Computed values

Crystal, Space group, Case, Theory, Remark, Result, observed
CoRuHfP₂, "I4̄m2, #119", -, hybrid DFT (HSE06), -, calculated electronic band gap 0.00 eV, -
VAu4, C2/m, -, hybrid DFT (HSE06), -, DOS within ~0.4 eV of E_F 0.222 states/eV per atom; largest single-site spin moment (m_max) 2.566 μ_B, "VAu4 (I4/m): ordered moment = 1 μB (for V, pulsed-field magnetization)"
HfZnF₆, "R3̄, #148", -, DFT (r2SCAN), -, static dielectric constant κ 7.0, -
In₅PBi₂Sb₂, "R3m, #160", keeping the Ga₅PBi₂Sb₂ lattice, MS-B86bl, -, DOS within ~0.2 eV of E_F 0.051 states/eV per atom, -
BaAsO₃, "Fm3̄m, #225", -, QSGW, -, calculated minimum vertical band gap 3.412 eV, -
Ru₅TaSi₄, "P4/mmm, #123", external pressure of 4 GPa, WC, -, DOS within ~0.2 eV of E_F 0.362 states/eV per atom, -
AgBGeO₄, "I4̄, #82", -, mTASK, doubtful, hole effective mass m_h* harmonically averaged over directions 2.204 m_0, -
Mg₆Ca₃Sr₂Ba, "C2/m, #12", -, optB88-vdW, doubtful: it includes the strain energy of another functional's geometry, mixing energy relative to BaCaMg₂ and SrCaMg₂ in the P4/mmm structure 1.681 meV per atom, -
Pd₅CdAs, "P4/mmm, #123", -, HSEsol, -, DOS within ~0.2 eV of E_F 0.247 states/eV per atom, -
Zn2PBr, I-42d, "-1.5% uniaxial strain along [001], other dimensions held", hybrid DFT (HSE06), -, calculated electronic band gap 2.88 eV, -
BaSr2CaO4, Cmmm, -, TPSS, -, volume per atom 17.4 Å3/atom, -
SnO2, Cc, -, r²SCAN+D3(BJ), doubtful: it includes the strain energy of another functional's geometry, ΔE_f -1.40 eV atom⁻¹, "SnO2 (cassiterite, P42/mnm): formation enthalpy = -581 kJ/mol (298 K)"
K2Cd2OSe2, C2/m, +1.5% biaxial strain in the (010) plane, SevenNet-0 (machine-learned potential), -, "strain energy E_s 1.607 meV per atom; average in-plane normal stress (+ tensile, − compressive) 0.630 GPa", -
GaAl₂B₂P₅, "Cm, #8", -, MS1, -, ΔE_f -0.42 eV atom⁻¹, -
ordered RuAl₀.₅Ga₀.₅, "P4/mmm, #123", -, hybrid DFT (HSE06), -, DOS within ~0.2 eV of E_F 0.701 states/eV per atom; average Fermi velocity 5.147 10⁵ m/s; Voigt–Reuss–Hill shear modulus 114.2 GPa; aggregate Young's modulus Y (VRH) 293.8 GPa; elastic stiffness constant C11 392.1 GPa; elastic stiffness constant C12 127.2 GPa, -
BeSr₂Sb₂, "Cmc2₁, #36", -, revTPSS, -, DOS within ~0.2 eV of E_F 0.093 states/eV per atom, -
RbMg4As3, P4/mmm, on the lattice of RbMg4Sb3, HSE03, -, calculated minimum vertical band gap 1.464 eV, -
SnLa₂SrO₆, "R3̄, #148", -, DFT (PBEsol), -, static dielectric constant κ 19.1, -
MoNb₂, "Cmcm, #63", -, HSEsol+SOC, -, volume per atom 16.6 Å3/atom, -
FeAlSr₆O₂, "Fm3̄m, #225", -1.5% strain applied along the [111] axis, DFT (r2SCAN), doubtful, min. optical phonon freq. at Γ (imag. as negative) -33.12 cm-1, -
SrCu2Al, C2/m, -, DFT (PBEsol), -, max. Γ phonon freq. (computed cell) 329.4 cm-1, -
PdNiCo₄Y₆, "I4/mmm, #139", -2.4% strain applied along the [100] axis, PET-OMat-S (machine-learned potential), -, min. optical phonon freq. at Γ (imag. as negative) 61.65 cm-1, -
Mg3CdO4, Cmmm, -, AM05, -, ΔE_f -2.38 eV atom⁻¹, -
InAuNiPd, "Pmmm, #47", -, SevenNet-0 (machine-learned potential), doubtful: it relaxed to a cell whose proportions differ from the given one's by over 8%, Voigt–Reuss–Hill shear modulus 23.07 GPa; aggregate Young's modulus Y (VRH) 65.33 GPa; ν_H 0.416; v_L (polycrystal) 3.613 km s⁻¹; transverse elastic wave velocity in the polycrystal 1.369 km s⁻¹; θ_D^el 183.2 K, -
Na2Li4PSb, Pmm2, -, GW (G0W0@r²SCAN), -, calculated electronic band gap 1.56 eV, -
Ir₂TiCaGe, "I4̄m2, #119", -, HISS, without LO-TO splitting, highest optical phonon frequency at Γ 300 cm-1, -
V₂HfSrO₈, "C2/m, #12", +1.5% strain applied along the [001] axis, rSCAN, -, calculated minimum vertical band gap 3.518 eV, -
Na₃HCl₂, "P3̄m1, #164", -, GAM, -, hole effective mass m_h* harmonically averaged over directions 2.304 m_0; Voigt–Reuss–Hill shear modulus 10.16 GPa; aggregate Young's modulus Y (VRH) 26.38 GPa; elastic stiffness constant C11 34.92 GPa; elastic stiffness constant C12 18.29 GPa, -
CuAu-ordered Ga₀.₅Al₀.₅As, "P4̄m2, #115", external pressure of 2 GPa, DFT (LDA), -, calculated minimum vertical band gap 1.191 eV, -
CoFe₂, "Cmmm, #65", -, HISS, -, net magnetization 2.55 μB/atom, -
Pt₅Mn, "Cmmm, #65", -, PET-OMat-S (machine-learned potential), without LO-TO splitting, highest optical phonon frequency at Γ 198 cm-1, -
NiAs-type NbS, -, "(101̄0) in-plane biaxial strain of +3%, no out-of-plane cell relaxation", hybrid DFT (HSE06), -, calculated electronic band gap 0.00 eV, -